First-principles data

Compound  Space group  System  experiment  Functional  Remark  Result
Cd4TeS2Se  No. 8  -  -  LAK  -  calculated band-gap energy 1.09 eV
ordered MgS0.2Te0.8  No. 119  -  -  SCAN  -  calculated Eg (direct) 2.733 eV
A15 Mo3Sn  Pm-3n  -  -  SOGGA11  -  N(E) within ~0.4 eV of EF 0.596 states/eV per atom
Fe3Si4 (iron silicide)  No. 12  (0 1 0) surface, d_slab = 5.4 Å  -  r²SCAN+rVV10  -  magnetic moment 0.90 μB/atom
Sr2Ni3  Immm  -  -  PET-OMat-S (machine-learned potential)  -  volume 20.5 Å³/atom
Ti-Mn-Fe-Al compound TiMnFeAl  No. 216  -  -  r2SCAN  doubtful  N(E) within ~0.4 eV of EF 0.563 states/eV per atom; spin polarisation in the vicinity of the Fermi level -8.81 %; largest local magnetic moment (spin contribution) 3.338 Bohr magnetons
Cu2Al  -  (001) film, about 8 Å thick ({0001} on the underlying hexagonal axes)  -  HSE06  -  workfunction 4.72 eV
Pb2SnS2Te  No. 164  -  -  HSEsol  -  calculated Eg (direct) 0.516 eV
Al5P3Sb2  Imm2  (100) surface, 8.1 Å film  -  r²SCAN+rVV10  -  ionization energy 5.62 eV
Ta-Au compound TaAu  No. 123  (1 1 0) surface, d_slab = 12.2 Å  -  HSE06  doubtful: it includes the strain energy of another functional's geometry  surface energy σ 2.11 J/m²
Mn2Pd5Sb (manganese palladium antimonide)  No. 55  neutral antisite Sb on the Mn sublattice, 32-atom host supercell  -  PBEsol  -  mean radial shift ⟨Δr⟩ of the defect's first neighbours (negative if inward) 0.046 Å; max. displacement of host atoms 0.131 Å
Mg4SeO3  No. 221  -  -  HSE06  -  ρ 3.732 g cm⁻³; avg. NN distance rNN 2.319 Å; a-axis length 4.638 Å; average distance from O to its 6 nearest neighbors 2.319 Å; average distance from Se to its 6 nearest neighbors 2.319 Å
HfMo23Ge8  I-4m2  -  -  LDA  -  N(E) within ~0.4 eV of EF 0.502 states/eV per atom
ordered In0.5Al0.5S  No. 46  Ge atom occupying an Al lattice site, 1 out of 8  -  PBEsol  doubtful  calculated maximum gap around the Fermi energy 0.391 eV
Ta-Tc-Ir-Al compound TaTcIrAl  No. 216  -  -  AM05  -  N(E) within ~0.4 eV of EF 0.087 states/eV per atom
Sc2ZnGa  P4/mmm  -  -  HSE12s  -  N(E) within ~0.4 eV of EF 0.480 states/eV per atom
potassium silver trifluoride  No. 221  -  -  LDA  -  N(E) within ~0.4 eV of EF 0.245 states/eV per atom
Sc-Hf-Zn compound Sc5HfZn6  No. 65  (0 1 0) surface, d_slab = 7.0 Å  -  PBEsol  -  workfunction 3.94 eV
scheelite-type dysprosium orthovanadate  -  -  DyVO4 (I41/amd): optical gap = 3.72 eV (roughly, at an unstated temperature, by diffuse reflectance, on a polycrystal)  r2SCAN  -  calculated band-gap energy 0.00 eV
rhombohedral double perovskite Ba2BiTaO6  -  Y atom occupying a Ba lattice site, 1 out of 6  -  PBEsol  -  substitutional energy 0.23 eV
magnesium dititanate  No. 15  vanadium atom occupying a Ti lattice site, 1 out of 12  -  r2SCAN  -  substitutional energy 2.18 eV
CdAl4SbAsP2Se  No. 6  -  -  PET-OMAD-S (machine-learned potential)  -  compression modulus 65 GPa
Hf3SiC(1 1 0) surface  No. 63  d_slab = 6.5 Å  -  PBEsol  -  N(E) within ~0.2 eV of EF 0.770 states/eV per atom
chalcopyrite zinc tin nitride  -  P atom occupying a N lattice site, 1 out of 16  -  PBEsol  -  calculated gap between the highest occupied and lowest unoccupied levels 0.000 eV